Computed values

| Compound | Space group | System | Functional | Remark | Result | experiment |
|---|---|---|---|---|---|---|
| ordered InTe0.25Se0.25S0.5 | P3m1 | - | PBE+D3(BJ) | - | unit-cell edge length a 4.036 Å; unit-cell edge length c 16.49 Å; density ρ 5.211 g/cc; mean nearest-neighbor separation 2.650 Å | - |
| K2PbGeO4 | C2 | - | LDA | - | ΔH_f -1.89 eV/atom | - |
| CoCuSi2 | Pmc21 | - | PBEsol | without LO-TO splitting | ω_max(Γ) 407 1/cm | - |
| FeGa3 | P42/mnm | biaxially strained by +1% in the (001) plane | RPBE | - | calculated minimum direct band gap 0.726 eV | - |
| ordered ZnSe0.4Te0.6 | R3m | - | PBE | - | average volume per atom 27.1 Å3/atom | - |
| α-Zr | P63/mmc | +3% biaxial strain in the (10-10) plane | PBEsol | - | electronic DOS in a window of about ±0.2 eV centered on the Fermi energy 1.169 states/eV per atom; mean carrier speed at the Fermi energy 3.226 10⁵ m/s; strain-induced change in total energy 19.98 meV per atom; average in-plane stress (tensile positive) 4.593 GPa | - |
| AuVO2 | Ama2 | - | PBE+U | - | largest on-site spin moment 1.900 μB | - |
| Ru2BSb | P21 | - | SevenNet-l3i5 (machine-learned potential) | - | minimum optical phonon frequency ω_min at the Γ point (imaginary modes negative) 76.25 1/cm | - |
| CsNbO3 | P4mm | - | r²SCAN | doubtful: it includes the strain energy of another functional's geometry | total energy with respect to the Amm2 structure -80.03 meV per atom | - |
| Cu3In2AlO6 | C2/m | - | PBE | - | average volume per atom 12.8 Å3/atom | - |
| Na2SO4-V | - | - | LDA | - | average volume per atom 11.9 Å3/atom | volume = 12.67 Å³/atom (diffraction) |
| GaTe | - | 2D sheet | PBE0@PBE | - | electron affinity χ 2.86 eV | - |
| ordered Sc0.8Al0.1In0.1N | R-3m | under an applied pressure of 3 GPa | HSE06 | - | calculated minimum direct band gap 2.343 eV | - |
| CoRuGeSi | P4mm | biaxially strained by -1% in the (110) plane | r²SCAN | - | average volume per atom 12.6 Å3/atom | - |
| ordered Ga0.75Al0.25As0.25Sb0.75 | R3m | - | PBEsol | - | unit-cell edge length a 4.251 Å; unit-cell edge length c 41.58 Å; density ρ 5.178 g/cc; mean nearest-neighbor separation 2.573 Å; shortest Ga nearest-neighbour distance 2.468 Å; maximum first-shell Ga–neighbour separation r_max 2.638 Å | - |
| SnGeBi4Te8 | - | sheet, -1% uniaxial strain along a shortest lattice vector | PBE | - | calculated minimum direct band gap 0.846 eV | - |
| KLiTe | P4/nmm | (001) biaxial strain, ε_∥ = +2%, ε_⊥ = 0 | SevenNet-l3i5 (machine-learned potential) | - | minimum optical phonon frequency ω_min at the Γ point (imaginary modes negative) 59.15 1/cm | - |
| CdZn5SeTe5 | P3m1 | - | PBEsol | - | second-order elastic constant C33 99.25 GPa; second-order elastic constant C44 17.62 GPa | - |
| ordered W0.5Mo0.5Se2 | - | 2D sheet | HSE06 | - | calculated energy gap 1.92 eV | - |
| Tb5Co2Pb | I4/mcm | - | PBE | - | unit-cell edge length a 7.649 Å; unit-cell edge length c 13.70 Å | - |
| WRuIr2O8 | Cmmm | biaxially strained by -1% in the (010) plane | PBE | doubtful | strain-induced change in total energy 4.811 meV per atom | - |
| ordered Ta0.5Nb1.5AsN | Pmm2 | - | PBEsol | - | average volume per atom 13.9 Å3/atom | - |
| tetragonal perovskite KNbO3 | - | - | GW (G₀W₀@PBE) | - | calculated energy gap 2.84 eV | - |
| hexagonal diamond (C) | - | biaxially strained by +1% in the (0001) plane | SCC-DFTB (tight binding) | without LO-TO splitting | ω_max(Γ) 1363 1/cm | unstrained C (diamond, Fd-3m): highest zone-centre phonon = 1332.3 cm⁻¹ (Raman) |
| ordered Pb3CdS1.5Se2.5 | Pm | - | PET-OMAD-S (machine-learned potential) | - | bulk modulus B_0 55 GPa | - |
| Ge3Si8C | Cm | - | r²SCAN | - | electronic DOS in a window of about ±0.4 eV centered on the Fermi energy 0.053 states/eV per atom | - |
| rock-salt LaTe | - | - | PBE+D3 | - | electronic DOS in a window of about ±0.2 eV centered on the Fermi energy 0.701 states/eV per atom; mean carrier speed at the Fermi energy 6.356 10⁵ m/s; ħω_p (directional average) 4.892 eV; orientation-averaged ρλ product 13.94 10⁻¹⁶ Ω m² | - |
| ordered Ta0.5Nb0.5O2 | Cmmm | - | RPBE | doubtful: it includes the strain energy of another functional's geometry | ΔH_f -2.30 eV/atom | - |
| ordered Sn0.25Ge0.5Si0.25O2 | Pmmm | biaxially strained by +1.5% in the (001) plane | PBE | - | unit-cell edge length a 2.988 Å; unit-cell edge length b 6.463 Å; unit-cell edge length c 6.409 Å; density ρ 5.636 g/cc; mean nearest-neighbor separation 1.914 Å; shortest O nearest-neighbour distance 1.866 Å | - |
| ordered Zr1.5Ti1.5CN2 | Cm | - | PET-MAD-S 1.6 (machine-learned potential) | - | G_H 163.9 GPa; isotropic Young's modulus in the Voigt–Reuss–Hill (VRH) scheme 398.4 GPa; Poisson's ratio (Voigt–Reuss–Hill average) 0.215; speed of sound (longitudinal, polycrystalline) 8.539 km/s; transverse acoustic velocity v_T in polycrystalline form 5.145 km/s; θ_D from elastic constants 759.1 K | - |
| SnPbSi6 | R3m | at the lattice parameters of SnGeSi6 | PBE | - | mean nearest-neighbor separation 2.403 Å; average distance from the Pb site to its 4 nearest neighbors 2.597 Å | - |
| Ti8Al4CN3 | P-3m1 | - | PBEsol | - | average volume per atom 13.1 Å3/atom | - |